Q: What does DFT (PBE) give for wurtzite InP in P63mc?
A: The G_Hill is 30.83 GPa, the VRH-averaged elastic modulus E is 78.85 GPa, the C11 is 104.1 GPa, the C12 is 42.46 GPa and the C13 is 30.68 GPa.
In the lab, InP (F-43m) shows a shear modulus of 34 GPa. In the lab, InP (zincblende, F-43m) shows a Young's modulus of 92 GPa (single crystal, 300 K, any direction within (111) plane, derived from measured elastic constants, ultrasound velocity).

Task: estimate the GW (G0W0 from PBE) result for 1T-SnSe2 in P-3m1 (-2.25% uniaxial strain along [0001], other dimensions held).
Answer: calculated band gap 0.5 eV
When unstrained SnSe2 (P-3m1) is measured, the band gap is 1.0 eV.

Task: estimate the r2SCAN meta-GGA result for Al3CuNiRu3 in Amm2 (+1% biaxial strain in the (001) plane).
Answer: density of states N(E) averaged over approximately EF ± 0.2 eV 0.897 states/eV per atom

Task: estimate the MACE-MPA-0 (machine-learned potential) result for VSi in Pnma (remark: doubtful: it relaxed to a cell whose proportions differ from the given one's by over 8%).
Answer: cell volume per atom 13 Å³ per atom

Task: estimate the optB88-vdW result for ScSbSe2Te in R3m.
Answer: min. optical phonon freq. at Γ (imag. as negative) 51.05 cm-1

Q: What does DFT (PBE) give for Al9Fe2Sr in P6/mmm?
A: The cell volume per atom is 18 Å³ per atom.

Task: estimate the mBJ result for PbHf2SiO8 in I-4m2 (remark: doubtful).
Answer: hole effective mass (harmonic mean over directions) 1.691 m_e

Q: What does r2SCAN+rVV10 give for PtSSe in C2/m (-2.4% biaxial strain in the (001) plane) (remark: doubtful)?
A: The density of states N(E) averaged over approximately EF ± 0.2 eV is 0.126 states/eV per atom.

Task: estimate the DFT-LDA result for dhcp Al in P63/mmc.
Answer: min. optical phonon freq. at Γ (imag. as negative) 87.24 cm-1

Q: What does DFT (PBEsol) give for ScGa2Al3N6 in P3m1?
A: The calculated minimum vertical band gap is 2.592 eV.

Q: What does PBE+U give for AlFeBi2O6 in C2/m (at 8 GPa) (remark: doubtful: the result may owe much to the strain of another method's geometry)?
A: The magnetic moment is 0.5 μB/atom.

Task: estimate the DFT (PBE) result for Al3CuLa in I4mm.
Answer: ΔHf -0.5 eV per atom

Task: estimate the DFT (PBE) result for Zr3Hf2N5 in R-3m (+3% biaxial strain in the (0001) plane).
Answer: cell volume per atom 12 Å³ per atom

Task: estimate the Stillinger-Weber (force field) result for Zn3CdS4 in P3m1 (+4.5% shear strain between [0001] and [11-20]).
Answer: strain energy Es 3.525 meV per atom and shear stress σs 1.240 GPa

Task: estimate the DFT (PBE) result for Zr2NbO6 in P-3m1 (-1% biaxial strain in the (11-20) plane).
Answer: lattice parameter a 3.575 Å, c lattice constant 8.710 Å, ρ 6.334 g/cm³, ⟨dNN⟩ 2.166 Å, minimum first-shell distance around Zr 2.188 Å and maximum distance from Zr to its first-shell neighbors 2.219 Å

Task: estimate the GLLB-SC result for cubic PbCsBr3 in Pm-3m (+1.5% shear strain between [110] and [001]).
Answer: hole effective mass (harmonic mean over directions) 0.179 m_e
In the lab, unstrained PbCsBr3 (Pnma) shows a hole mass of 0.26 m_e (angle-resolved photoelectron spectroscopy).

Q: What does rev-vdW-DF2 give for a sheet of Ge2SeTe?
A: The E_vac − E_CBM is 3.9 eV.

Q: What does HSE06@PBE give for RuSbS in P21/c (+1.5% uniaxial strain along [010], other dimensions held)?
A: The calculated minimum vertical band gap is 1.783 eV.

Task: estimate the MS2 result for Ti3Nb in I4/mmm (remark: doubtful: it includes the strain energy of another functional's geometry).
Answer: ΔHf 0.1 eV per atom

Q: What does DFT (PBEsol) give for GaIn3P4 in P-43m?
A: The cell volume per atom is 24 Å³ per atom.

Q: What does r2SCAN+D4 give for GaInS2 in P-6m2?
A: The electron effective mass is 0.19 m_e.

Task: estimate the r2SCAN meta-GGA result for GeC5Si2 in Cm (-2% uniaxial strain along [100]).
Answer: maximum distance from C to its first-shell neighbors 2.011 Å and mean transverse strain ε_trans 0.225 %

Q: What does optB88-vdW give for VTa3O10 in Pm (remark: doubtful)?
A: The electron effective mass is 2.46 m_e.

Q: What does PBE+U give for CoPb2Ge2O7 in P-421m?
A: The cell volume per atom is 16 Å³ per atom.